{"compound": "K2Bi2O5", "space_group": "P1", "method": "PBEsol", "average high-frequency dielectric constant": 3.893, "n_∞ (orientational average)": 1.973}
{"compound": "Al2SSe3Zn", "space_group": "Cm", "method": "r²SCAN", "average high-frequency dielectric constant": 5.461, "n_∞ (orientational average)": 2.337}
{"compound": "AgKO2Tl2", "space_group": "Cm", "method": "PBEsol", "remark": "doubtful", "average high-frequency dielectric constant": 7.996, "n_∞ (orientational average)": 2.828}
{"compound": "hexagonal LiO", "space_group": "P6_3/mmc", "system": "+2% biaxial strain in the (11-20) plane", "method": "LDA", "average high-frequency dielectric constant": 3.157, "n_∞ (orientational average)": 1.777}
{"compound": "Ba2SrLu4O9", "space_group": "R3", "method": "r²SCAN", "average high-frequency dielectric constant": 3.925, "n_∞ (orientational average)": 1.981, "refractive index difference n_e − n_o": 0.024}
{"compound": "C6HfSi5", "space_group": "R3", "method": "r2SCAN+D3(BJ)", "average high-frequency dielectric constant": 7.869, "n_∞ (orientational average)": 2.805, "refractive index difference n_e − n_o": 0.083}
{"compound": "ordered Ga0.75Al0.25P0.5As0.5", "space_group": "P3m1", "method": "PBEsol", "remark": "doubtful", "average high-frequency dielectric constant": 10.95, "n_∞ (orientational average)": 3.309}
{"compound": "Cl2HgO2Sr2", "space_group": "C2/m", "method": "AM05", "average high-frequency dielectric constant": 3.537, "n_∞ (orientational average)": 1.881}
{"compound": "BeCuGaSe3", "space_group": "Cm", "method": "PBEsol", "remark": "doubtful", "average high-frequency dielectric constant": 9.154, "n_∞ (orientational average)": 3.026}
{"compound": "Li4Cl3Br", "space_group": "Pm-3m", "method": "r²SCAN", "average high-frequency dielectric constant": 2.919, "n_∞ (orientational average)": 1.708, "refractive index difference n_e − n_o": 0.000}
{"compound": "cubic F3Sc", "method": "r²SCAN", "average high-frequency dielectric constant": 2.122, "n_∞ (orientational average)": 1.457, "refractive index difference n_e − n_o": 0.000, "experiment": "refractive index 1.4 (single crystal, refractometry at 589 nm)"}
{"compound": "LiNa2Se3", "space_group": "Cm", "method": "AK13", "average high-frequency dielectric constant": 3.887, "n_∞ (orientational average)": 1.972}
{"compound": "GeNa2PbSe2Te2", "space_group": "Fmm2", "method": "PBEsol", "remark": "doubtful", "average high-frequency dielectric constant": 11.40, "n_∞ (orientational average)": 3.376}
{"compound": "HgSc2Se2Te2", "space_group": "C2", "method": "r2SCAN+D3(BJ)", "average high-frequency dielectric constant": 7.074, "n_∞ (orientational average)": 2.660}
{"compound": "YSF", "space_group": "Pnma", "method": "r²SCAN", "average high-frequency dielectric constant": 4.156, "n_∞ (orientational average)": 2.039}
{"compound": "Cl4Cs2I2Te", "space_group": "I4/mmm", "system": "at 4.5 GPa", "method": "AM05", "average high-frequency dielectric constant": 5.494, "n_∞ (orientational average)": 2.344}